RbTlO (P4/nmm), N on the O site (N_O), 1 in 8 by rSCAN -> maximum local spin moment 0.586 μB
MgCoO2 (Pc) by rev-vdW-DF2+U -> maximum local spin moment 2.696 μB
RuOCl2, Fe substituting for Ru in a sheet, under -1% of biaxial strain in its plane, 11.1% Fe by GGA-PBE -> maximum local spin moment 2.778 μB
H2NiO2 (P-3m1), sheet, 1 layer by rev-vdW-DF2 -> maximum local spin moment 1.581 μB
cubic MnZrF6 (Fm-3m) by GGA-PBEsol -> maximum local spin moment 4.571 μB
NiFe (P-6m2), (11-20) surface, 6.2 Å film by GGA-PBEsol -> maximum local spin moment 2.952 μB
La2TiBiO6 (R3) by DFT-LDA -> maximum local spin moment 0.740 μB
Ni3SO6 (R3) by PBE+U -> maximum local spin moment 1.773 μB
In2NP (P3m1), C on the N site (C_N), 1 in 9 by HSE -> maximum local spin moment 0.063 μB
VSn2S2Se4 (C2/m), sheet, 2 layers by MS2 (remark: doubtful: the cells may differ in a second way, such as a distortion that only some of them made, so their differences needn't come from the stated change) -> maximum local spin moment 1.168 μB
HfVO4 (Cmmm), (010) surface, 6.7 Å film by GGA-PBE -> maximum local spin moment 1.074 μB
orthorhombic chromium vanadate (Cmcm) by GGA-PBE -> maximum local spin moment 2.302 μB; vs experiment: ordered moment = 2.1 μB (powder, for Cr, 4.2 K, low-resolution neutron diffraction)